Simulation summary

CaGeF6 (space group R-3) / DD-r2SCANH with spin-orbit coupling / theoretical band gap E_g: 13.3 eV
Cr₃VO₆ (space group R3) / DFT (PBE) / theoretical band gap E_g: 0.0 eV
Nd₂FeAlO₆ (space group P2₁/c) / r2SCAN+U (remark: 4f levels left out) / theoretical band gap E_g: 2.7 eV
ThPt₅Sn (space group R3̄m) / DFT (r2SCAN) / theoretical band gap E_g: 0.0 eV
Ca₃GaP₃ (space group Pnma) / hybrid DFT (HSE06) / theoretical band gap E_g: 1.3 eV
MgInAlTe₄ (space group I4̄) / DFT (r2SCAN) / theoretical band gap E_g: 1.8 eV
NaPS3 (space group Cc) / hybrid DFT (HSE06) / theoretical band gap E_g: 3.7 eV
PrMg₂PdSi (space group I4/mmm) / DFT (r2SCAN) (remark: 4f levels left out) / theoretical band gap E_g: 0.0 eV
SrCuBSe₃ (space group Cmcm) / hybrid DFT (HSE06) / theoretical band gap E_g: 2.3 eV
thortveitite (Sc2Si2O7) (space group C2/m) / DD-r2SCANH / theoretical band gap E_g: 8.1 eV
LaRu3Ga2 (space group P6/mmm), no spin / DFT (r2SCAN) / theoretical band gap E_g: 0.0 eV
titanium diarsenide (TiAs₂) (space group Pnma) / DFT (r2SCAN) / theoretical band gap E_g: 0.0 eV
HgBr2 (space group Pnma) / r2SCAN+D4 / theoretical band gap E_g: 2.4 eV [expt.: HgBr2 (Cmc21): band gap = 3.6 eV (diffuse reflectance)]
ordered Rb₀.₅Na₁.₅O (space group P2₁/m) / hybrid DFT (HSE06) / theoretical band gap E_g: 3.4 eV
FeNBr₂ (space group C2) / r2SCAN+U+rVV10 / theoretical band gap E_g: 2.7 eV
MgAsN (space group Pnma) / hybrid DFT (HSE06) / theoretical band gap E_g: 1.6 eV